First-principles data

## gold (Au)
PET-OMAD-S (machine-learned potential) results
G_Hill: 17.57 GPa
E_Hill: 50.86 GPa
elastic constant C11: 176.6 GPa
elastic constant C12: 152.9 GPa
elastic constant C44: 22.94 GPa
measured: shear modulus = 27 GPa, Young's modulus = 78.5 GPa (fcc), C11 = 190 GPa (fcc, 298 K), C12 = 157 GPa (fcc), C44 = 42 GPa (fcc)

## PbSnO2 (P4mm)
rev-vdW-DF2 results
G_Hill: 19.90 GPa
E_Hill: 50.51 GPa
elastic constant C11: 82.65 GPa
elastic constant C12: 75.32 GPa
elastic constant C13: 16.98 GPa

## Ni2PdIn3 (Cmmm)
PET-OMat-S (machine-learned potential) results
G_Hill: 43.33 GPa
E_Hill: 113.8 GPa
Poisson's ratio (Voigt–Reuss–Hill average): 0.313
longitudinal sound velocity v_l (polycrystalline): 4.354 km s⁻¹
polycrystalline transverse sound velocity: 2.271 km s⁻¹
Θ_D (elastic): 284.9 K

## Pd4GeSi3 (Pm)
SevenNet-0 (machine-learned potential) results
remark: doubtful: it relaxed to a cell whose proportions differ from the given one's by over 8%
G_Hill: 26.90 GPa
E_Hill: 75.53 GPa